DFT results

HSE06+D3 run on α-nitrogen in No. 205, 1 GPa finished: average distance from each atom to its closest neighbor = 1.101 Å, minimum first-shell distance around N = 1.101 Å, longest N bond length in the first coordination shell = 1.101 Å
PBEsol run on orthorhombic Fe3PtNi2 in No. 51 finished: N(E) within ~0.4 eV of E_F = 0.809 states/eV per atom, spin polarisation of the electronic states near the Fermi level = -29.55 %, largest on-site spin moment = 2.756 μB
r2SCAN run on Ir2SnPb7 in Cm, +1.5% biaxial strain in the (001) plane, other dimensions held finished: N(E) within ~0.2 eV of E_F = 0.427 states/eV per atom, average in-plane normal stress (+ tensile, − compressive) = 2.182 GPa
SG4 run on orthorhombic Ta2W3Sn in No. 65 finished: cell volume per atom = 17.0 Å³/atom
MS-B86bl run on NbN in Fm-3m finished: cell volume per atom = 10.7 Å³/atom [measured: volume = 10.52 Å³/atom (diffraction)]
PET-OMAD-S (machine-learned potential) run on rhombohedral LaNa3Te3 in No. 148 finished: ΔH_f = -1.06 eV per atom
HSE06 run on trigonal WTeO6 in No. 143 finished: median of the optical transition energies = 6.653 eV
HSE06 run on tetragonal MgPb4SSe4 in No. 87, +1% isotropic strain within the (001) plane (remark: doubtful: the k-points may have missed a band edge, or a crossing of bands) finished: theoretical smallest direct gap = 1.540 eV
r2SCAN run on hexagonal SrIr3Ga2 in No. 191, shear strain of +2.25% between the [1-100] and [11-20] directions finished: average distance from each atom to its closest neighbor = 2.646 Å, minimum first-shell distance around Ga = 2.530 Å, longest Ga bond length in the first coordination shell = 2.545 Å
PBEsol run on hexagonal Pd2Au3AgIn3 in No. 189, 10 GPa finished: cell volume per atom = 16.6 Å³/atom
HSE06 run on monoclinic ordered Mo0.5W2.5Ta in No. 6 finished: theoretical energy band gap = 0.00 eV
SG4 run on monoclinic Sn5CdTe6 in No. 12, ε = +3% along [010], all other strain components zero finished: theoretical energy band gap = 0.00 eV
PET-OMAD-S (machine-learned potential) run on CaNa2Se2 in P-3m1 (remark: without LO-TO splitting) finished: highest Γ-point phonon frequency = 211 cm⁻¹
TASK run on triclinic C18H10Cl2O2S2 in No. 2, -1.2% uniaxial deformation along [100] (remark: doubtful) finished: CBM effective mass = 6.58 m_0
MACE-MPA-0 (machine-learned potential) run on tetragonal Y4AuHg in No. 123, in the Y4AuZn lattice finished: elastic constant C44 = 34.23 GPa, VRH Poisson's ratio = 0.328, longitudinal wave velocity of the polycrystalline aggregate = 3.418 km s⁻¹, transverse elastic wave velocity in the polycrystal = 1.728 km s⁻¹, elastic Debye temperature θ_D = 192.4 K
HSE06 run on orthorhombic strontium pyrotantalate in No. 36, +1.5% uniaxial deformation along [010] finished: theoretical smallest direct gap = 4.372 eV [measured: unstrained Sr2Ta2O7 (Cmcm): band gap = 4.6 eV (powder)]